DFT results

* Na2GeO3 [C2/c], no spin: r2SCAN meta-GGA average volume per atom 10.4 A^3/atom; vs measured: Na2GeO3 (Cmc21): volume 13.78 Å³/atom (diffraction)